AlAcO3 [Pm-3m] / r²SCAN / average volume per atom: 11.5 Å³ per atom
cubic CeO2 / DD-r²SCANH with spin-orbit coupling / calculated band-gap energy: 3.48 eV; vs measured: band gap = 3.2 eV (bulk)
SnSe:Na ([Na] = 10^18.8 cm⁻³, growth temperature 300 °C, anion share 1) / VASP (PBEsol) (remark: an upper limit) / log10(compensating charge concentration [cm^-3]): 12
Al Σ5(310) STGB with Cu–Mg co-segregation / PBE / grain boundary energy: -0.120 J m⁻² / work of separation: 1.90 J m⁻² / E_seg: -0.467 eV per solute / segregation energy E_seg of the most weakly bound solute atom: -0.441 eV
BCl3, 100 °C / B3LYP-D3(BJ) / transition state energy E_TS on the oxide surface: 0.34 eV / ΔE_r on the oxide surface: -0.72 eV
Sc2PdSi [Pmmn] / r²SCAN / average volume per atom: 18.6 Å³ per atom
B-doped Si with a dopant concentration of 3×10¹⁴/cm³ and +0.6% strain / effective-mass theory with HSE06 parameters and dopant level / BE: 34.1 meV / rms radial extent: 3.05 nm
Sn2Cs2S3 [I2_13] / r²SCAN+rVV10 / mass density: 3.61 g/cm3 / ΔE vs. competing phases: 77 meV/atom / E_coh: 3.46 eV atom⁻¹
CdPbCl6 [P312] / r²SCAN+rVV10 / total magnetic moment per atom: 0.00 μB per atom
Ba3P2O8 [R-3m] / r²SCAN / heat of formation: -3.15 eV atom⁻¹; vs measured: formation enthalpy = -998 kcal/mol (298 K)
MnBrCl [C2/m] / r²SCAN+rVV10 / E_exf per unit area: 12.4 meV/Å^2
Tc2TaCuS4 [P-1] / r²SCAN / average volume per atom: 17.1 Å³ per atom
BeSrSi2N4 [P-62c] / r²SCAN / average volume per atom: 12.1 Å³ per atom
AlSrLi3S4 [P2_1/m] / an estimate of Ce³⁺'s light (PBEsol ΔSCF and a learned potential's force constants, scaled to measurement) / estimated Ce³⁺ 5d–4f photoluminescence (PL) energy: 2.77 eV
Gd3Y2Pt2Pb [C2/m] / r²SCAN (remark: the magnetic order is undecided) / maximum local moment m_max: 7.30 Bohr magnetons / saturation magnetisation μ_0M_s: 0.00 T / Fermi-level spin polarization magnitude: 0.0 % / energy of the lowest non-ferromagnetic order relative to the ferromagnetic state: -3 meV per magnetic atom
GaAs, doped with 10^19.5 cm⁻³ Be, grown at 480 °C with anion share 0.5 / HSE (33% exact exchange) defect energies in mass action / log10 of the free hole concentration p in cm⁻³: 19.49 / log10(compensating charge concentration [cm^-3]): 17.39 / log10 of the solid solubility limit in atoms/cm³: 19.18 / chemical potential excess over saturation: 0.0992 eV
Rh2Sb [Pnma] / r²SCAN / total magnetic moment per atom: 0.00 μB per atom
kotoite (Mg3B2O6) / a hybrid's calculation of manganese's light (HSE06 ΔSCF on r²SCAN+U's structure, scaled to measurement) / Mn²⁺ photoluminescence (PL) energy: 1.83 eV
SnNa2Cl6 [P-31m] / r²SCAN+rVV10 / electron band mass: 0.64 m_e
Re2BaSi2 [I4/mmm] / r²SCAN / heat of formation: -0.17 eV atom⁻¹
CaAcI5 [P2/m] / r²SCAN+rVV10 / mass density: 4.84 g/cm3 / ΔE vs. competing phases: 91 meV/atom / E_coh: 3.66 eV atom⁻¹
WSe2:Nb ([Nb] = 10^20.6 cm⁻³, growth temperature 1100 °C, anion share 0.65) / our DFT code (r²SCAN) (remark: an upper limit) / log10(compensating charge concentration [cm^-3]): 12
PbLi2O3 [C2/c] / HSE06+D3 / average volume per atom: 10.1 Å³ per atom
fourfold-coordinated vacancy adjacent to one Al dopant in polar HfO2 at Δμ(O) = −1 eV / HSE06 / structural relaxation energy associated with the first electron: 1.29 eV / defect correlation energy U: 0.208 eV
post-perovskite ZnNaF3 [Cmcm] / r²SCAN / total magnetic moment per atom: 0.00 μB per atom
SnInPtLi [F-43m], (1 1 0) surface / r²SCAN+rVV10 / WF: 3.62 eV
Cs3TeI [P2_1/m] / r²SCAN+rVV10 / calculated band-gap energy: 2.37 eV
Pr6Pd13Zn4 [Im-3m] / r²SCAN / heat of formation: -0.81 eV atom⁻¹
GaPdSr [Pnma] / r²SCAN / mass density: 6.54 g/cm3 / ΔE vs. competing phases: 43 meV/atom / E_coh: 3.59 eV atom⁻¹ / N(E_F): 0.62 per eV per atom
In3Zr [I4/mmm], (1 1 2) surface / r²SCAN+rVV10 / surface energy γ: 1.15 J m⁻²
NiSc2 [P-62m] / r²SCAN / heat of formation: -0.29 eV atom⁻¹
AlSiAsSe [P-3m1] / HSE06+D3 / total magnetic moment per atom: 0.00 μB per atom